{"compound": "Ba₆Ga₂O₉", "space_group": "I4/m", "method": "HSE06 hybrid DFT", "calculated E_g (direct) [eV]": 4.28, "calculated band gap in the presence of spin-orbit coupling [eV]": 4.25}
{"compound": "CdGa₂In₄Mg₄O₂₄P₄", "space_group": "C2/m", "method": "r²SCAN+rVV10", "calculated E_g (direct) [eV]": 3.33}
{"compound": "CrO₁₈W₅", "space_group": "P2₁", "method": "HSE06 hybrid DFT", "calculated E_g (direct) [eV]": 1.16}
{"compound": "wolframite-type MgO₄W", "method": "HSE06 hybrid DFT", "calculated E_g (direct) [eV]": 4.94, "calculated band gap in the presence of spin-orbit coupling [eV]": 4.86, "expt.": "optical gap = 4.17 eV (at an unstated temperature, by ultraviolet–visible spectroscopy, on a sample made by solid-state reaction), band gap = 4.06 eV (wolframite, direct, optical absorption)"}
{"compound": "Hf₂KN₃", "space_group": "I4/mmm", "method": "r²SCANh", "calculated E_g (direct) [eV]": 2.52, "calculated band gap in the presence of spin-orbit coupling [eV]": 2.43, "theoretical density [g cm⁻³]": 7.95, "decomposition energy ΔE_d (compound minus competing phases) [meV per atom]": 13}
{"compound": "wurtzite BeSe", "space_group": "P6₃mc", "method": "HSE06 hybrid DFT", "calculated E_g (direct) [eV]": 4.98, "calculated band gap in the presence of spin-orbit coupling [eV]": 3.95, "theoretical density [g cm⁻³]": 4.27, "decomposition energy ΔE_d (compound minus competing phases) [meV per atom]": 7, "expt.": "BeSe (F-43m): band gap = 4.0 eV; BeSe (sphalerite, F-43m): density = 4.315 g/cm³; BeSe (zincblende, F-43m): smallest direct gap = 5.5 eV (direct gap at zone centre)"}
{"compound": "Ir₂S₄Zn", "space_group": "C2/m", "method": "HSE06 hybrid DFT", "calculated E_g (direct) [eV]": 1.31, "calculated band gap in the presence of spin-orbit coupling [eV]": 1.34}
{"compound": "GaO₃Tl", "space_group": "P6₃/mmc", "method": "HSE06 hybrid DFT", "calculated E_g (direct) [eV]": 2.00, "calculated band gap in the presence of spin-orbit coupling [eV]": 1.84, "theoretical density [g cm⁻³]": 8.79, "decomposition energy ΔE_d (compound minus competing phases) [meV per atom]": 30}
{"compound": "Ca₂GdO₆Ta", "space_group": "P2₁/c", "method": "HSE06 hybrid DFT", "calculated E_g (direct) [eV]": 5.48}
{"compound": "CCdN₂", "space_group": "R3̄m", "method": "HSE06 hybrid DFT", "calculated E_g (direct) [eV]": 3.71, "calculated band gap in the presence of spin-orbit coupling [eV]": 3.63}
{"compound": "H₄KY", "space_group": "R3̄m", "method": "HSE06 hybrid DFT", "calculated E_g (direct) [eV]": 2.50, "calculated band gap in the presence of spin-orbit coupling [eV]": 1.26}
{"compound": "GaGe2Si15Te2", "space_group": "Cmc21", "method": "HSE06 hybrid DFT", "calculated E_g (direct) [eV]": 1.04}
{"compound": "Mg16Ge10Si6AsN31", "space_group": "P1", "method": "HSE06 hybrid DFT", "calculated E_g (direct) [eV]": 3.62, "calculated band gap in the presence of spin-orbit coupling [eV]": 3.61}
{"compound": "PbO", "space_group": "Aem2", "method": "r²SCAN+rVV10", "calculated E_g (direct) [eV]": 2.48, "expt.": "PbO (P4/nmm): smallest direct gap = 2.84 eV (300 K, optical absorption)"}
{"compound": "AgLi₂S₄Sb", "space_group": "I4̄2m", "method": "HSE06 hybrid DFT", "calculated E_g (direct) [eV]": 2.57}
{"compound": "MgMnHfO4", "space_group": "P4122", "method": "r²SCAN+U", "calculated E_g (direct) [eV]": 3.82, "calculated band gap in the presence of spin-orbit coupling [eV]": 3.82}
{"compound": "CdO₆PdSn₂", "space_group": "Cmmm", "method": "HSE06 hybrid DFT", "calculated E_g (direct) [eV]": 2.34}
{"compound": "O₆OsTi₂", "space_group": "P4̄2₁m", "method": "r2SCAN meta-GGA", "calculated E_g (direct) [eV]": 0.44}
{"compound": "Al₃GaO₆", "space_group": "R3", "method": "HSE06 hybrid DFT", "calculated E_g (direct) [eV]": 6.91, "calculated band gap in the presence of spin-orbit coupling [eV]": 6.83, "expt.": "Al3GaO6 (alloy, R-3c): band gap = 7.88 eV (film, XPS energy-loss onset)"}
{"compound": "GaTeCl", "space_group": "Pnnm", "method": "HSE06 hybrid DFT", "calculated E_g (direct) [eV]": 3.16, "calculated band gap in the presence of spin-orbit coupling [eV]": 2.91}
{"compound": "C₁₈CuK₄N₁₈O₁₈Rb₁₃", "space_group": "C2", "method": "HSE06 hybrid DFT", "calculated E_g (direct) [eV]": 4.90, "calculated band gap in the presence of spin-orbit coupling [eV]": 4.86}
{"compound": "HgMg₃Se₄", "space_group": "P4̄3m", "method": "HSE06 hybrid DFT", "calculated E_g (direct) [eV]": 2.33, "calculated band gap in the presence of spin-orbit coupling [eV]": 2.20}
{"compound": "Bi₂O₃", "space_group": "I2₁3", "method": "HSE06 hybrid DFT", "calculated E_g (direct) [eV]": 3.36, "calculated band gap in the presence of spin-orbit coupling [eV]": 2.75, "theoretical density [g cm⁻³]": 8.46, "decomposition energy ΔE_d (compound minus competing phases) [meV per atom]": 97, "expt.": "Bi2O3 (α (bismite), P21/c): density = 9.371 g/cm³ (298 K, X-ray density); Bi2O3 (α, monoclinic, P21/c): band gap = 2.8 eV; Bi2O3 (β, tetragonal, P-421c): band gap = 2.58 eV"}
{"compound": "Al₃GeN₅Zn", "space_group": "P1", "method": "HSE06 hybrid DFT", "calculated E_g (direct) [eV]": 3.89}
{"compound": "Bi12GeO20", "space_group": "I23", "method": "HSE06 hybrid DFT", "calculated E_g (direct) [eV]": 3.97, "calculated band gap in the presence of spin-orbit coupling [eV]": 3.28, "expt.": "optical gap = 3.0 eV (absorption edge, approximate)"}
{"compound": "Mg₂N₈Si₅", "space_group": "Cc", "method": "HSE06 hybrid DFT", "calculated E_g (direct) [eV]": 4.78, "theoretical density [g cm⁻³]": 2.98, "decomposition energy ΔE_d (compound minus competing phases) [meV per atom]": 52}
{"compound": "Cs₂Ge₂Se₅", "space_group": "I4̄2m", "method": "HSE06 hybrid DFT", "calculated E_g (direct) [eV]": 2.65}
{"compound": "Ba4Zn4Ge19", "space_group": "R3c", "method": "HSE06 hybrid DFT", "calculated E_g (direct) [eV]": 0.55, "calculated band gap in the presence of spin-orbit coupling [eV]": 0.55}
{"compound": "Bi₄Ca₄O₁₃W", "space_group": "P4/m", "method": "HSE06 hybrid DFT", "calculated E_g (direct) [eV]": 3.03}
{"compound": "K3NaSn4O6", "space_group": "R3", "method": "HSE06 hybrid DFT", "calculated E_g (direct) [eV]": 1.62, "calculated band gap in the presence of spin-orbit coupling [eV]": 1.52}
{"compound": "AgI", "space_group": "Fm-3m", "method": "r²SCAN+rVV10", "calculated E_g (direct) [eV]": 3.11, "calculated band gap in the presence of spin-orbit coupling [eV]": 0.85, "expt.": "AgI (P63mc): band gap = 2.8 eV; AgI (phase not stated): band gap = 2.82 eV"}
{"compound": "HoLi₂Te₄Y", "space_group": "P2/m", "method": "r2SCAN meta-GGA", "remark": "4f levels left out", "calculated E_g (direct) [eV]": 0.81, "calculated band gap in the presence of spin-orbit coupling [eV]": 0.54}